| crystal | symmetry | case | theory | result | lab value |
|---|---|---|---|---|---|
| Ca2Cu | Pnma, #62 | - | optB86b-vdW | computed band gap 0.00 eV | - |
| MgAg2 (010) | Cmcm, #63 | - | DFT-r2SCAN | work function 4.17 eV | - |
| Sc5Sn3 | P63/mcm, #193 | - | DFT-r2SCAN | ratio of the second-greatest to the greatest of the three principal plasma energies 1; share of sunlight that a flat surface absorbs 49 %; transmittance of daylight through a film 10 nm thick 28 %; plasmonic quality −ε1/ε2 at 633 nm 0.03; reflectance at 633 nm 55 %; contrast of the reflectance between polarisations at 633 nm 6 points | - |
| aluminum selenide | R-3m, #166 | - | HSE06+D3 | formation energy -0.94 eV per atom | Al2Se3 (monoclinic, Cc): formation enthalpy = -566.9 kJ/mol, or -1.175 eV/atom (298.15 K) |
| HfZr2N4 (100) | Pnma, #62 | - | DFT-r2SCAN | ionization potential 5.46 eV | - |
| ScTi4N5 | R-3m | - | DFT-r2SCAN | computed band gap 0.00 eV | - |
| beta-beryllium hydroxide | - | - | HSE06+D3 | volume 7.1 Å³ per atom | volume = 7.39 Å³/atom (245 K, diffraction) |
| La2MgMnO6 | R-3, #148 | - | r²SCAN+U | density 6.45 g/cm³; energy above competing phases -76 meV/atom | - |
| LiRh2Sb | Fm-3m, #225 | - | r²SCAN+rVV10 | width of the hyperbolic range of photon energy 0.00 eV; chroma C* 11; lightness L* 76; redness a* -7; yellowness b* 8; least plasma energy over polarisations 4.69 eV | - |
| PrPdAl | P-62m, #189 | - | anisotropic Eliashberg theory in r²SCAN | superconducting temperature by anisotropic Eliashberg theory in r2SCAN 0.9 K | - |
| TiTeSe | C2/m, #12 | - | r²SCAN+D4 | net magnetic moment 0.00 μB per atom | - |
| Mg2Cd2Te3Se | C2, #5 | - | r²SCAN+rVV10 with the gap of HSE06, with independent particles | film's extinction coefficient k at 633 nm 0.00; film's refractive index n at 633 nm 2.60 | - |
| Sc6Ni2In | Immm, #71 | - | DFT-r2SCAN | volume 20.5 Å³ per atom | - |
| Pr5GeSi2 | I4/mcm, #140 | - | DFT-r2SCAN | volume 27.5 Å³ per atom | - |
| Li3VO4 | Pmn21 | - | r²SCAN with the gap of HSE06, with independent particles | highest principal refractive index at 1550 nm 1.86 | - |
| In4SeS5 | Pmmn, #59 | - | time-dependent r²SCAN | main peak of electron energy loss by TDDFT 16.4 eV | - |
| LiTiPd6 | P4/mmm, #123 | - | DFT-r2SCAN | formation energy -0.47 eV per atom | - |
| MgMn2SnO6 | R3 | - | HSE06, on the structure from r²SCAN | electronic permittivity 7.13 | - |
| Hf3C2O | Immm, #71 | - | DFT-r2SCAN | density 12.98 g/cm³; cohesive energy 7.86 eV/atom; states at Fermi level 0.24 per eV per atom | - |
| TlFeMo2O8 | Pnma, #62 | - | r²SCAN+U | largest atomic moment 4.03 μB; magnetisation 0.00 T; lead of parallel spins over the best other order -3 meV per magnetic atom | - |
| CaY2Ge4O12 | Cmme, #67 | - | DFT-r2SCAN | density 4.57 g/cm³; energy above competing phases 14 meV/atom; cohesive energy 5.75 eV/atom | - |
| InGaTe | Imma | - | DFT-r2SCAN | computed band gap 0.00 eV | - |
| AgInGeSe4 | I-4 | (100) surface | r²SCAN+rVV10 | surface energy 0.71 J/m² | - |
| PrY3Zn2 | P21/m | - | DFT-r2SCAN | volume 26.8 Å³ per atom | - |